Simulation summary

OFR2 predicts that ZrB₁₂ (space group Fm3̄m) (+1.2% isotropic strain within the (111) plane) has a cell volume per atom of 8.0 Å³ per atom. Experimentally, unstrained ZrB12 (Fm-3m) has a volume of 7.81 Å³/atom (140 K, diffraction). r2SCAN predicts that Sc₃GaAl₃N₇ (space group R3m) (+2% uniaxial strain parallel to [11̄00]) has an a-axis length of 3.076 angstrom, a cell parameter along the c axis of 51.44 angstrom, a density of 4.595 g/cm³, a mean nearest-neighbor separation of 2.106 angstrom, a min. Al–1NN distance of 2.070 angstrom and a longest Al bond length in the first coordination shell of 2.157 angstrom. HSE06 predicts that Sc₆ZrNb (space group Pmm2) has a calculated electronic band gap of 0.00 eV. r2SCAN gives Ag2AuSb4 (space group C2/m) (+0.5% biaxial strain in the (001) plane) a near-Fermi-level density of states (DOS, window half-width ≈ 0.2 eV) of 0.479 states/eV per atom, a strain energy of -0.002 meV atom⁻¹ and an average in-plane stress (tensile positive) of 0.117 GPa.